Calculated properties

Crystal, Symmetry, Case, Theory, Remark, Result, measured
ordered In2.5Al0.5As2N, "Pmm2, no. 25", -, DFT (r2SCAN), -, density of states within about 0.4 eV of the Fermi level 0.045 states/eV per atom, -
hcp Ni, P63/mmc, spins alternating (11-20) planes, revTPSS, "doubtful: the average over energy may be far from the value at the Fermi level itself, and can even change the other way", density of states within about 0.4 eV of the Fermi level 2.118 states/eV per atom, -
Al4CuZr, "Cmme, no. 67", -, r²SCAN+SOC, -, density of states within about 0.4 eV of the Fermi level 0.513 states/eV per atom, -
SnTe2, Fd-3m, -, DFT-PBEsol, -, density of states within about 0.4 eV of the Fermi level 0.640 states/eV per atom, -
NiO, "P4/nmm, no. 129", -, r²SCAN+rVV10, -, density of states within about 0.4 eV of the Fermi level 0.655 states/eV per atom, -
alpha-IrNa2O3, -, -3% biaxial strain parallel to (001), DFT-PBE, -, "density of states within about 0.4 eV of the Fermi level 0.479 states/eV per atom; spin polarisation near the Fermi level -45.95 %; largest spin moment on one atom 0.625 μB; energy relative to the unstrained cell 14.63 meV/atom; mean in-plane stress, positive in tension -6.116 GPa", "unstrained IrNa2O3 (C2/m): ordered moment 0.22 μB (for Ir, zigzag order, neutron diffraction)"
TaMo2SnSe3S5, P3m1, -, rVV10, -, density of states within about 0.4 eV of the Fermi level 0.333 states/eV per atom, -
Cu2MgSr2Bi2O8, "I4/mmm, no. 139", under 6 GPa, r²SCAN+rVV10, doubtful, density of states within about 0.4 eV of the Fermi level 0.149 states/eV per atom, -
Ir3CaSrO8, "R3m, no. 160", -, DFT (r2SCAN), "doubtful: the average over energy may be far from the value at the Fermi level itself, and can even change the other way", density of states within about 0.4 eV of the Fermi level 0.444 states/eV per atom, -
ReMo2HfS8, "P3m1, no. 156", -, PBE+D3(BJ), -, density of states within about 0.4 eV of the Fermi level 0.265 states/eV per atom; spin polarisation near the Fermi level 14.61 %; largest spin moment on one atom 0.398 μB, -
Mg3ScAg4, P4/mmm, P4/mmm order with 33% unlike pairs, DFT-PBE, -, density of states within about 0.4 eV of the Fermi level 0.442 states/eV per atom; energy relative to the Im-3m order -43.82 meV/atom, -
Ti5ZrN6, "C2/m, no. 12", +2% biaxial strain parallel to (001), LAK, -, density of states within about 0.4 eV of the Fermi level 0.424 states/eV per atom, -
Ni7Si4, "P-6m2, no. 187", +1% biaxial strain parallel to (0001), WC, -, density of states within about 0.4 eV of the Fermi level 0.492 states/eV per atom, -
Ni6FeMn, "P4/mmm, no. 123", under 10 GPa, DFT-PBEsol, -, density of states within about 0.4 eV of the Fermi level 0.903 states/eV per atom; spin polarisation near the Fermi level -14.80 %; largest spin moment on one atom 3.044 μB, -
NbW3Se8, Imm2, at 4 GPa, GFN1-xTB (tight binding), -, density of states within about 0.4 eV of the Fermi level 0.304 states/eV per atom, -
SnZnAg2La2, "Pc, no. 7", using the La2Pd2ZnSn cell parameters, vdW-DF, -, density of states within about 0.4 eV of the Fermi level 0.711 states/eV per atom, -
HfW2VO8, P-4m2, -, LAK, -, density of states within about 0.4 eV of the Fermi level 0.330 states/eV per atom; spin polarisation near the Fermi level 10.31 %; largest spin moment on one atom 1.956 μB, -
TaFeO2Te2, "P2/m, no. 10", -, LAK, -, density of states within about 0.4 eV of the Fermi level 0.451 states/eV per atom; largest spin moment on one atom 3.201 μB, -
Sr8K2Si3S5, "Fmm2, no. 42", -, DFT (r2SCAN), "doubtful: the average over energy may be far from the value at the Fermi level itself, and can even change the other way", density of states within about 0.4 eV of the Fermi level 0.470 states/eV per atom, -
AlGaNAs, "P3m1, no. 156", +1% biaxial strain parallel to (0001), DFT-PBE, -, "density of states within about 0.4 eV of the Fermi level 0.102 states/eV per atom; energy relative to the unstrained cell 1.749 meV/atom; mean in-plane stress, positive in tension 1.664 GPa", -
GeSi3C3Sn, P3m1, -, RPBE, -, density of states within about 0.4 eV of the Fermi level 0.142 states/eV per atom, -
ordered W0.25Mo0.75N, "P-3m1, no. 164", -, DFT (r2SCAN), -, density of states within about 0.4 eV of the Fermi level 0.368 states/eV per atom, -
ordered PdNi3Ge0.5Si3.5, "Pm, no. 6", "ε_[010] = -2.25%, uniaxial", DFT (LDA), -, density of states within about 0.4 eV of the Fermi level 0.294 states/eV per atom, -
Al2TiBi3O9, "P4/mmm, no. 123", -, DFT (r2SCAN), doubtful, density of states within about 0.4 eV of the Fermi level 0.182 states/eV per atom, -
fct FePt, -, under 3 GPa, DFT-PBEsol, -, density of states within about 0.4 eV of the Fermi level 1.141 states/eV per atom; largest spin moment on one atom 2.879 μB, "FePt (P4/mmm): ordered moment 2.8 μB (for Fe, by neutron diffraction, on a bulk sample)"
NbTaCrC3, "Amm2, no. 38", nonmagnetic calculation, RPBE, -, density of states within about 0.4 eV of the Fermi level 0.683 states/eV per atom, -
TaSbI, P-6m2, -, PBE+D3(BJ), -, density of states within about 0.4 eV of the Fermi level 0.722 states/eV per atom, -
Ni2IrCoSi8, "R-3m, no. 166", "+2% [0001] uniaxial strain, lateral dimensions fixed", DFT-PBEsol, -, "density of states within about 0.4 eV of the Fermi level 0.218 states/eV per atom; energy relative to the unstrained cell 4.952 meV/atom; uniaxial stress, positive in tension 5.609 GPa", -
CoWSi, "Pnma, no. 62", -, DFT-PBE, -, density of states within about 0.4 eV of the Fermi level 0.705 states/eV per atom, -
SnSi5C3Ge3, "P3m1, no. 156", "ε_[0001] = -1%, uniaxial", DFT-PBE, -, "density of states within about 0.4 eV of the Fermi level 0.122 states/eV per atom; energy relative to the unstrained cell 1.344 meV/atom; uniaxial stress, positive in tension -2.528 GPa", -
HfMoSi, Pnma, -, TPSS, -, density of states within about 0.4 eV of the Fermi level 0.424 states/eV per atom, -
NbGe2Sb, "P3m1, no. 156", using the VGe2Sb cell parameters, optB88-vdW, -, density of states within about 0.4 eV of the Fermi level 0.552 states/eV per atom, -